1. BiMo2S2 in P21/m: r2SCAN meta-GGA shear modulus 44.2 GPa, Young's modulus 111 GPa, Poisson ratio 0.25, density 7.63 g/cm³, hydrostatic bulk modulus 72.6 GPa, universal anisotropy index 0.73
2. Co5Ir in C2/m: r2SCAN meta-GGA shear modulus 103 GPa, Young's modulus 267 GPa, Poisson ratio 0.29, density 11.6 g/cm³, hydrostatic bulk modulus 215 GPa, universal anisotropy index 1.3
3. CuC4N2H4Cl2 in C2/m: r2SCAN+rVV10 shear modulus 15.0 GPa, Young's modulus 38.3 GPa, Poisson ratio 0.27, density 2.44 g/cm³, hydrostatic bulk modulus 21.9 GPa, universal anisotropy index 4.1
4. Y3PdZn3Ge2 in P-62m: r2SCAN meta-GGA shear modulus 49.6 GPa, Young's modulus 126 GPa, Poisson ratio 0.27, density 6.74 g/cm³, hydrostatic bulk modulus 88.2 GPa, universal anisotropy index 1.2
5. tin monosulfide (SnS) in Cmc21: r2SCAN+rVV10 shear modulus 20.9 GPa, Young's modulus 50.7 GPa, Poisson ratio 0.21, density 5.07 g/cm³, hydrostatic bulk modulus 26.5 GPa, universal anisotropy index 1.4 [experiment: SnS (Pnma): shear modulus 23.11 GPa (polycrystal, 97% dense, ultrasonic speeds), Young's modulus 39.6 GPa (ultrasonic pulse echo), Poisson's ratio 0.37 (ultrasonic pulse echo), density 5.08 g/cm³ (288 to 298 K), bulk modulus 38.68 GPa (polycrystal, 97% dense, ultrasonic speeds)]
6. Sc6As5Te in C2/m: r2SCAN meta-GGA shear modulus 60.0 GPa, Young's modulus 147 GPa, Poisson ratio 0.22, density 5.02 g/cm³, hydrostatic bulk modulus 87.7 GPa, universal anisotropy index 0.35
7. C4H6CaN6O8P2 in P21/c: r2SCAN+rVV10 shear modulus 14.5 GPa, Young's modulus 35.4 GPa, Poisson ratio 0.22, density 2.03 g/cm³, hydrostatic bulk modulus 18.9 GPa, universal anisotropy index 4.2
8. Y3Pd5 in Cmcm: r2SCAN meta-GGA shear modulus 25.8 GPa, Young's modulus 71.7 GPa, Poisson ratio 0.39, density 8.44 g/cm³, hydrostatic bulk modulus 107 GPa, universal anisotropy index 0.97
9. Sc4Ru3Rh in I4/mmm: r2SCAN meta-GGA shear modulus 61.9 GPa, Young's modulus 163 GPa, Poisson ratio 0.32, density 7.45 g/cm³, hydrostatic bulk modulus 152 GPa, universal anisotropy index 0.52
10. Ca2Ag7Al3 in P2/m: r2SCAN meta-GGA shear modulus 34.7 GPa, Young's modulus 90.7 GPa, Poisson ratio 0.31, density 6.40 g/cm³, hydrostatic bulk modulus 77.4 GPa, universal anisotropy index 0.12
11. PtIn in C2/m: r2SCAN meta-GGA shear modulus 48.5 GPa, Young's modulus 131 GPa, Poisson ratio 0.35, density 13.7 g/cm³, hydrostatic bulk modulus 145 GPa, universal anisotropy index 0.15
12. CaLaIn6 in P4/mmm: r2SCAN meta-GGA shear modulus 26.4 GPa, Young's modulus 67.0 GPa, Poisson ratio 0.27, density 6.83 g/cm³, hydrostatic bulk modulus 48.2 GPa, universal anisotropy index 0.13
13. Mn3Rh4Si in I4/mmm: r2SCAN meta-GGA shear modulus 97.8 GPa, Young's modulus 251 GPa, Poisson ratio 0.28, density 9.28 g/cm³, hydrostatic bulk modulus 194 GPa, universal anisotropy index 0.08
14. Ti4WIn3 in P4/mmm: r2SCAN meta-GGA shear modulus 53.5 GPa, Young's modulus 139 GPa, Poisson ratio 0.29, density 8.15 g/cm³, hydrostatic bulk modulus 110 GPa, universal anisotropy index 1.2
15. Ca3Pd8Pt in R-3m: r2SCAN meta-GGA shear modulus 44.8 GPa, Young's modulus 120 GPa, Poisson ratio 0.34, density 8.84 g/cm³, hydrostatic bulk modulus 122 GPa, universal anisotropy index 0.29
16. brownmillerite-type Sr2MnGaO5: r2SCAN+U shear modulus 61.9 GPa, Young's modulus 160 GPa, Poisson ratio 0.29, density 5.25 g/cm³, hydrostatic bulk modulus 126 GPa, universal anisotropy index 0.28